With HSE06 hybrid DFT, we obtain for NaYP2O7 (P21) a calculated least direct gap of 7.03 eV.
Calculations on F2Pb (Fm-3m, No. 225) with HSE06 hybrid DFT yield a calculated least direct gap of 5.87 eV, a density of 7.72 g/cm³ and an energy above competing phases of -197 meV/atom. When it is measured, the band gap is 5.0 eV (CaF2 type, approximate) and the density is 7.79 g/cm³ (fluorite, single crystal, 300 K, X-ray density).
With HSE06 hybrid DFT, we obtain for Ca3Y(BO3)3 (Amm2) a calculated least direct gap of 6.06 eV.
With HSE06 hybrid DFT, we obtain for RbLiGeF6 (F-43m) a calculated least direct gap of 8.59 eV.
Calculations on AsBa4NTe (I4mm, No. 107) with HSE06 hybrid DFT yield a calculated least direct gap of 1.02 eV.
Calculations on MgThTe3 (Cmcm) with r2SCAN meta-GGA yield a calculated least direct gap of 0.96 eV.
Calculations on Ga4(NH3)(NH2)Cl9 (P1) with HSE06 hybrid DFT yield a calculated least direct gap of 5.35 eV.
Calculations on B2K3Nb3O12 (P-62m, No. 189) with HSE06 hybrid DFT yield a calculated least direct gap of 3.58 eV.
Calculations on SbI3 (C2/m) with r²SCAN+rVV10 yield a calculated least direct gap of 1.74 eV. Experiment gives SbI3 (R-3) a band gap of 2.3 eV.
With HSE06 hybrid DFT, we obtain for orthorhombic CaO3Ti a calculated least direct gap of 3.95 eV and a density of 4.08 g/cm³. When CaO3Ti (Pnma) is measured, the smallest direct gap is 3.5 eV (orthorhombic perovskite, Gamma-Gamma, approximate) and the density is 4.1 g/cm³ (orthorhombic phase II, 298 K).
Calculations on F4GaHg (P2_1/c, No. 14) with HSE06 hybrid DFT yield a calculated least direct gap of 4.36 eV and a calculated band gap with spin-orbit coupling of 4.17 eV.
Calculations on Ca3GeO (C222_1, No. 20) with HSE06 hybrid DFT yield a calculated least direct gap of 1.01 eV, a density of 3.26 g/cm³ and an energy above competing phases of 21 meV/atom. When Ca3GeO (Imma) is measured, the band gap is 0.8 eV (powder, diffuse reflectance).
With HSE06 hybrid DFT, we obtain for AlI3 (Pnma, No. 62) a calculated least direct gap of 3.97 eV.
With HSE06 hybrid DFT, we obtain for BaMn2P2 (I4/mmm) a calculated least direct gap of 1.19 eV.
With HSE06 hybrid DFT, we obtain for GeMgN2 (I-42d, No. 122) a calculated least direct gap of 3.96 eV. Experimentally, GeMgN2 (Pna21) has a band gap of 4.28 eV (film, optical transmittance).
With HSE06 hybrid DFT, we obtain for Br4CeCl2Li2 (C2/m, No. 12) a calculated least direct gap of 2.64 eV.
With HSE06 hybrid DFT, we obtain for LuMg2O6Sb (R3, No. 146) a calculated least direct gap of 5.50 eV, a calculated band gap with spin-orbit coupling of 5.31 eV, a density of 6.39 g/cm³ and an energy above competing phases of 12 meV/atom.
With HSE06 hybrid DFT, we obtain for Cs3Sn2Br9 (Pnma) a calculated least direct gap of 0.96 eV.
Calculations on Ag3LiO2 (Ibam, No. 72) with HSE06 hybrid DFT yield a calculated least direct gap of 1.84 eV.
With DFT (PBEsol), we obtain for Cl3LiRa (R-3c, No. 167) a calculated least direct gap of 4.85 eV.
Calculations on CsInSiS4 (P4/nbm) with HSE06 hybrid DFT yield a calculated least direct gap of 4.05 eV.
With HSE06 hybrid DFT, we obtain for BiCsHg (Cmcm, No. 63) a calculated least direct gap of 1.04 eV.
Calculations on CsF3Zn (P6_3/mmc, No. 194) with HSE06 hybrid DFT yield a calculated least direct gap of 7.28 eV.
Calculations on PdPt3S4 (Cmmm, No. 65) with HSE06 hybrid DFT yield a calculated least direct gap of 1.45 eV.